First-principles data

SnNb(001) surface [#63], 4.4-Å-thick slab | HSE06 | calculated energy gap 0.00 eV
ZrHf4C5(110) surface [#139], 6.9-Å-thick slab | HSE06 | calculated energy gap 0.00 eV
Pd3Hf5(110) surface [#123], 6.9-Å-thick slab | MVS | calculated energy gap 0.00 eV
Ru3TaSi2 [#123] | HSE06 | calculated energy gap 0.00 eV
TiIrGe [P-6m2], (11-20) surface, 8.5 Å film | HSE06 | calculated energy gap 0.00 eV [expt.: bulk TiIrGe (Pnma): band gap 0 eV (a metal, no gap)]
Cd4SSe3(010) surface [#12], 5.9-Å-thick slab | HSE06 | calculated energy gap 0.00 eV
In2Te(010) surface [#12], 10.9-Å-thick slab | HSE06 | calculated energy gap 0.00 eV
Cs2GeBr6 [Fm-3m] | HISS+SOC | calculated energy gap 2.48 eV
Hg2CdS3(100) surface [#36], 6.2-Å-thick slab | HISS+SOC | calculated energy gap 3.17 eV
VNaF4 [#14] | HSE06 | calculated energy gap 3.11 eV
Co6BSn2 [#225] | HSE06 | calculated energy gap 0.00 eV
SnPb2SeTe2(11-20) surface [#156], 11.1-Å-thick slab | optB86b-vdW | calculated energy gap 0.64 eV